Computed values

Formula & Space group & System & Theory & Remark & Cell volume per atom [Å^3/atom] & experimental value \\
\hline
CoPd3Ni4 & P4/mmm & - & r2SCAN & - & 12.3 & - \\
cubic RhMnTiGe & F-43m & (001)-plane biaxial strain: -1.6% & HSE06 & - & 12.8 & - \\
tetragonal TlMgSb & P4/nmm & - & LDA & - & 26.7 & - \\
cubic RuSr2H6 & Fm-3m & - & optB88-vdW & - & 12.1 & volume = 12.19 Å³/atom (diffraction) \\
tetragonal Pd5CaSi & P4/mmm & - & PBEsol & - & 15.9 & - \\
monoclinic Cd2PbRb2Te4 & C2/m & - & HSE06 & - & 37.7 & - \\
tetragonal InIr2Ti & I4/mmm & - & r2SCAN+SOC & - & 15.7 & - \\
tetragonal Al4CuAg & P4/mcc & - & r2SCAN & - & 15.9 & - \\
PbMgSnSe3 & Imm2 & - & HISS & - & 25.8 & - \\
monoclinic Ca3AsF3 & P21/m & - & r2SCAN & - & 21.4 & - \\
TaNbV2O10 & Amm2 & - & PET-OMat-S (machine-learned potential) & - & 16.2 & - \\
Hg4Cu & I4/mmm & - & BEEF-vdW & doubtful: it relaxed to a cell whose proportions differ from the given one's by over 8% & 25.8 & - \\
Mg2SiO4 & P-3m1 & +1.2% uniaxial strain along [1-100] & PBEsol & - & 10.5 & unstrained Mg2SiO4 (Pnma): volume = 10.37 Å³/atom (diffraction) \\
monoclinic PbAuCl3 & Pm & - & PBEsol & - & 31.4 & - \\
tetragonal GaIr2Sc3 & P4/mmm & - & LDA & - & 16.4 & - \\
orthorhombic Ga2Al2Cr & Fmmm & - & LDA & - & 17.2 & - \\
tetragonal AlCoMn & P4/nmm & - & PBEsol & - & 11.2 & - \\
tetragonal MgAgCsTe2 & I-4m2 & +1.5% strain applied along the [100] axis & PBEsol+D3 & - & 31.7 & - \\
delta-Pd2Al3 & P-3m1 & -1% biaxial strain in the (11-20) plane & r2SCAN & - & 15.7 & - \\
chalcostibite CuSbS2 & - & +3.6% strain applied along the [100] axis & r2SCAN & - & 21.4 & unstrained CuSbS2 (Pnma): volume = 20.70 Å³/atom (diffraction) \\
rhombohedral InTi2S & R3m & - & HSEsol & - & 16.9 & - \\
hexagonal MoP & P-6m2 & (11-20)-plane biaxial strain: -3% & HSE03 & - & 13.6 & unstrained MoP (P-6m2): volume = 14.35 Å³/atom (diffraction) \\
cubic CaSiF6 & Fm-3m & - & HSE06 & - & 15.4 & - \\
orthorhombic Zn3SnSSe3 & Pmm2 & - & vdW-DF3-opt2 & - & 25.0 & - \\
monoclinic CdIrSr2 & Cm & (001)-plane biaxial strain: +2.25% & r2SCAN & - & 36.6 & - \\
tetragonal AuNb8 & I4/mmm & - & vdW-DF2 & - & 19.3 & - \\
Zn2SiO4-III & Pnma & (010)-plane biaxial strain: -0.5% & PBEsol & - & 12.3 & unstrained Zn2SiO4 (R-3): volume = 12.42 Å³/atom (diffraction) \\
hexagonal GaNiO3 & P63/mmc & (11-20)-plane biaxial strain: +0.5% & HSEsol & - & 9.5 & - \\
monoclinic MoW3S4O4 & Pm & -1% strain applied along the [100] axis & optB88-vdW & - & 14.8 & - \\
orthorhombic Sn2ZnO5 & Cmcm & - & rigid-ion Morse (force field) & - & 12.9 & - \\
tetragonal SnHgCuNaSe4 & I-4 & - & HSE06 & - & 27.6 & - \\
tetragonal Sc2CuAgS4 & I-42m & - & r2SCAN & - & 22.3 & - \\